{"compound": "anatase-type ZrO2", "system": "at 3 GPa", "method": "PET-OMat-S (machine-learned potential)", "volume [Å³/atom]": 14.3, "measured": "ZrO2 (P21/c) at ambient pressure: volume 11.72 Å³/atom (diffraction)"}
{"compound": "Te", "space_group": "C2/m, monoclinic", "method": "PBEsol", "volume [Å³/atom]": 31.2, "measured": "Te (P3121): volume 34.00 Å³/atom (diffraction)"}
{"compound": "Si2CN4", "space_group": "Aea2, orthorhombic", "system": "biaxially strained by +1% in the (001) plane", "method": "PBE", "volume [Å³/atom]": 13.7}
{"compound": "intermetallic Co2ZnSn", "space_group": "P4/mmm, tetragonal", "system": "ferromagnetic (110) planes stacked antiferromagnetically", "method": "PBEsol", "volume [Å³/atom]": 13.0}